At the r²SCAN level, AuSnAs (space group P3m1, no. 156) shows a lowest zone-center optical phonon frequency (negative if imaginary) of 92.45 cm⁻¹.
According to BLYP, YAlF₆ (space group Fm3̄m, no. 225) has a lowest zone-center optical phonon frequency (negative if imaginary) of 35.91 cm⁻¹, an average electronic part of the relative permittivity of 1.932, a mean long-wavelength refractive index of 1.390 and an optical anisotropy Δn (n_e − n_o) of 0.000.
According to HSE06+D3, H2HgNCl (space group Pmma) (+1% uniaxial strain along [010], other dimensions held) has a lowest zone-center optical phonon frequency (negative if imaginary) of 38.02 cm⁻¹.
At the HSE12s level, CrB (space group Cmcm) shows a lowest zone-center optical phonon frequency (negative if imaginary) of 267.5 cm⁻¹.
According to PET-OMat-S (machine-learned potential), ZrAgAu (space group I4mm, no. 107) (in the TiAgAu lattice) has a lowest zone-center optical phonon frequency (negative if imaginary) of 143.2 cm⁻¹.
At the GGA-PBEsol level, Li2O (space group Pnma) shows a lowest zone-center optical phonon frequency (negative if imaginary) of 157.5 cm⁻¹, an average electronic part of the relative permittivity of 3.095 and a mean long-wavelength refractive index of 1.759. Experiment gives Li2O (Fm-3m) an electronic permittivity of 2.68 (infrared reflectivity). Experiment gives Li2O (cubic, Fm-3m) a refractive index of 1.644 (at 589 nm, 298 K).
At the r²SCAN level, Na₂Al₂OSe₃ (space group C2, no. 5) shows a lowest zone-center optical phonon frequency (negative if imaginary) of 63.29 cm⁻¹, an average electronic part of the relative permittivity of 4.059 and a mean long-wavelength refractive index of 2.015.
At the PET-OMat-S (machine-learned potential) level, LaPtSi (space group I4₁md, no. 109) (biaxial ε_∥ = -0.5%, (001) plane) shows a lowest zone-center optical phonon frequency (negative if imaginary) of 63.24 cm⁻¹.
At the SevenNet-0 (machine-learned potential) level, Ge₂AlTaO₆ (space group Pmm2, no. 25) shows a lowest zone-center optical phonon frequency (negative if imaginary) of -208.5 cm⁻¹.
According to HSE, Pb₄ZnSe₂Te₃ (space group R3m, no. 160) has a lowest zone-center optical phonon frequency (negative if imaginary) of -28.45 cm⁻¹.
According to PET-OMAD-S+D3(BJ) (machine-learned potential), CdCN₂ (cadmium cyanamide) (space group I4̄2d, no. 122) (biaxial ε_∥ = +1.5%, (100) plane) has a lowest zone-center optical phonon frequency (negative if imaginary) of 22.02 cm⁻¹.
According to HSE, B₂PAs (space group P4̄m2, no. 115) (biaxial ε_∥ = -0.75%, (100) plane) has a lowest zone-center optical phonon frequency (negative if imaginary) of 261.1 cm⁻¹.
At the HSE level, Y₃As₂Bi (space group P3̄m1, no. 164) (biaxial ε_∥ = -0.8%, (0001) plane) shows a lowest zone-center optical phonon frequency (negative if imaginary) of 82.97 cm⁻¹.
At the MACE-MPA-0+D3(BJ) (machine-learned potential) level, BeCd2O3 (space group Imm2) (-2.4% biaxial strain in the (001) plane, other dimensions held) shows a lowest zone-center optical phonon frequency (negative if imaginary) of 59.28 cm⁻¹.
According to PET-OMat-S (machine-learned potential), Nb3W2Mo (space group Amm2) has a lowest zone-center optical phonon frequency (negative if imaginary) of 137.3 cm⁻¹.
According to GGA-PBEsol, Li₂SiS₃ (space group Cmc2₁, no. 36) has a lowest zone-center optical phonon frequency (negative if imaginary) of 85.44 cm⁻¹, an average electronic part of the relative permittivity of 4.481 and a mean long-wavelength refractive index of 2.117.
According to CHGNet 0.3.0 (machine-learned potential), In₇PAs₆ (space group R3m, no. 160) (at p = 4 GPa) (remark: doubtful: it relaxed to a cell whose proportions differ from the given one's by over 8%) has a lowest zone-center optical phonon frequency (negative if imaginary) of -27.12 cm⁻¹.
According to HSE, A15 V₃Pt (space group Pm3̄n, no. 223) (-0.75% uniaxial strain parallel to [110]) has a lowest zone-center optical phonon frequency (negative if imaginary) of 117.6 cm⁻¹.
According to HSE, L12 CrPd₃ (remark: not the ground state) has a lowest zone-center optical phonon frequency (negative if imaginary) of 133.3 cm⁻¹.
At the GGA-PBEsol level, Ti₃Pd₅ (space group P4/mmm, no. 123) shows a lowest zone-center optical phonon frequency (negative if imaginary) of 65.97 cm⁻¹.
At the r²SCAN level, LaNi₂B₂C (lanthanum nickel borocarbide) (space group I4/mmm, no. 139) (in the LaIr₂B₂C lattice) shows a lowest zone-center optical phonon frequency (negative if imaginary) of 112.1 cm⁻¹.
According to r²SCAN, Au₄Al₃ (space group I4/mmm, no. 139) has a lowest zone-center optical phonon frequency (negative if imaginary) of 38.64 cm⁻¹.
At the GGA-PBEsol level, Ru₃As₇P₅ (space group P1, no. 1) (+3% uniaxial strain parallel to [010]) shows a lowest zone-center optical phonon frequency (negative if imaginary) of 115.7 cm⁻¹.
According to PET-OMat-S (machine-learned potential), WRuRhPt (space group Pmmm, no. 47) has a lowest zone-center optical phonon frequency (negative if imaginary) of 54.43 cm⁻¹.